Calculated properties

Compound; Space group; Case; experiment; Method; Remark; Result
Cu2As2ClF9; P1; widely separated impurity pair; -; TM; "not the ground state; doubtful: the moment doesn't fit the electron count, so bands are partly filled on this k-mesh"; "net spin moment of the cell 2.95 μB; largest spin moment on one atom 0.745 μB"
Pt5AgSi; P4/mmm; neutral vacancy on the Pt sublattice (V_Pt) (11-fold site), 28 atoms per supercell; -; TM; -; density of states within about 0.4 eV of the Fermi level 0.715 states/eV per atom
SrYAuSe3(010) slab; P2_1/m; 6.1 Å thick film; -; GAM; -; electron affinity 3.41 eV
Mn3Fe6PdNi2; P4mm; -; -; r2SCAN+rVV10; -; "density of states within about 0.4 eV of the Fermi level 0.637 states/eV per atom; spin polarisation near the Fermi level -52.07 %; largest spin moment on one atom 3.664 μB"
KHgSe; C2/m; -; -; GGA-PBEsol; -; volume 30.2 Å³ per atom
ordered Mg0.4Cd0.6Se0.3S0.1Te0.6; C2; -; -; SevenNet-0 (machine-learned potential); -; "shear modulus (Hill average) 11.58 GPa; Young's modulus (Hill average) 31.55 GPa; highest zone-centre vibration of the computed cell 275.4 cm⁻¹; energy of mixing from Mg2Cd3Se2Te3 and Mg2Cd3S2Te3 in the I-4m2 structure -0.468 meV/atom; Poisson's ratio (Hill average) 0.363; longitudinal speed of sound in a polycrystal 3.412 km/s"
LaZnAl(001) slab; Pnma; 11.2 Å thick film; -; GGA-PBEsol; -; work function 2.95 eV
LuBiO4(010) slab; C2/c; 10.9 Å thick film; -; GGA-PBEsol; -; surface energy 1.42 J/m²
ordered Hf0.75Zr0.25S1.75Se0.25; P3m1; substitutional Sn on the Hf site (Sn_Hf) (site 2 of 3), on 1 of 12 sublattice sites; -; r2SCAN+D3(BJ); -; calculated gap between filled and empty levels 0.000 eV
ordered Sn0.4Ge0.6Se0.8Te0.2; Cm; neutral vacancy on the Sn sublattice (V_Sn) (next to 5 Se and 1 Te), 30-atom cell, chemical potentials of the pure elements; -; GGA-PBEsol; -; defect formation energy 0.88 eV
KO2Cl; Cmcm; -; a = 6.145, b = 6.38, c = 7.375 Å (293 K, diffraction, on the paper's own axes); HSE06 hybrid DFT; -; "lattice constant a 6.167 Å; lattice constant b 6.522 Å; lattice constant c 7.481 Å"
CrV2WN4; P-6m2; neutral vacancy on the N sublattice (v_N) (next to 3 Cr and 3 V), 32 atoms per supercell; -; r2SCAN meta-GGA; -; "mean outward shift of the defect site's first shell of neighbours 0.025 Å; largest shift of a host atom 0.140 Å"
Ca6GaAl; I4/mmm; -; -; vdW-DF-cx; doubtful: it includes the strain energy of another functional's geometry; energy of formation -0.19 eV per atom
BaAg2SiSe2Te2; Fmm2; substitutional Br on the Se site (Br_Se), on 1 of 8 sublattice sites; -; HSE06 hybrid DFT; doubtful; substitution energy 1.14 eV
ordered W0.0625Mo0.9375; Cmmm; neutral H interstitial (H_i), 32 atoms per supercell; -; r2SCAN+SOC; -; density of states within about 0.4 eV of the Fermi level 0.600 states/eV per atom
ordered Ge0.5Si0.5O2(010) slab; Cmmm; 12.3 Å thick film; -; HSE06 hybrid DFT; -; calculated smallest direct gap 4.487 eV
GeS2(010) slab; Fdd2; 9.4 Å thick film; -; HISS; -; ionization potential 7.44 eV
YSc3In2N6; Pm; substitutional Sn on the In site (Sn_In) (site 2 of 2), on 1 of 4 sublattice sites; -; PET-MAD-S 1.6 (machine-learned potential); -; substitution energy 0.30 eV
FrVTe2; C2/c; -; -; HSE06 hybrid DFT; -; calculated band gap 0.59 eV
Al4Sb3P; P-43m; -; -; r2SCAN+D4; doubtful: it includes the strain energy of another functional's geometry; energy of mixing from AlP and AlSb in the F-43m structure 51.84 meV/atom
CaY2ZrP4; P2/m; -; -; MS-PBEl; -; density of states within about 0.4 eV of the Fermi level 0.141 states/eV per atom
CrCoPt2; I4/mmm; -; -; r2SCAN meta-GGA; not the ground state; net moment 1.19 μB per atom
Sc2GeS; R-3m; substitutional Cl on the S site (Cl_S), on 1 of 7 sublattice sites; -; DFT-LDA; doubtful: it includes the strain energy of another functional's geometry; substitution energy 0.85 eV
Ca2Pt3PdZn4; C222; substitutional Ag on the Zn site (Ag_Zn) (site 2 of 3), on 1 of 12 sublattice sites; -; optB88-vdW; -; density of states within about 0.4 eV of the Fermi level 0.286 states/eV per atom
orthorhombic LaTaO4; -; substitutional Mo on the La site (Mo_La), on 1 of 4 sublattice sites; -; PBEsol+DMFT; -; "largest lasting moment of a d shell in the paramagnet 2.782 μB; largest instantaneous moment of a d shell 2.947 μB"
ordered In0.5Al0.5Bi(110) slab; I-42d; 7.0 Å thick film; -; vdW-DF3-opt1; -; electron affinity 4.43 eV
YPdGe2; Cmcm; (001) surface, 8.5 Å film; -; GGA-PBEsol; -; work function 4.06 eV
Mg2TaPt3; P4/mmm; -; -; GGA-PBEsol; -; "density of states within about 0.2 eV of the Fermi level 0.407 states/eV per atom; shear modulus (Hill average) 84.10 GPa; Young's modulus (Hill average) 215.2 GPa; elastic constant C11 308.2 GPa; elastic constant C12 77.85 GPa; elastic constant C13 121.0 GPa"
L12 Ni3In; -; substitutional Ge on the In site (Ge_In), 25% Ge doping; -; PBEsol+DMFT; -; "largest lasting moment of a d shell in the paramagnet 0.170 μB; largest instantaneous moment of a d shell 1.001 μB"
MnAlSi(001) slab; P4/nmm; 11.4 Å thick film; -; DFT-LDA; -; "density of states within about 0.2 eV of the Fermi level 0.679 states/eV per atom; spin polarisation near the Fermi level -32.77 %; largest spin moment on one atom 1.879 μB"
M-TbTaO4(010) slab; -; 5.5 Å thick film; -; HSE06 hybrid DFT; -; largest spin moment on one atom 5.877 μB
Ti5Si4; P4_12_12; substitutional Zr on the Ti site (Zr_Ti) (14-fold site), on 1 of 20 sublattice sites; -; HSE06 hybrid DFT; doubtful: it includes the strain energy of another functional's geometry; substitution energy 0.57 eV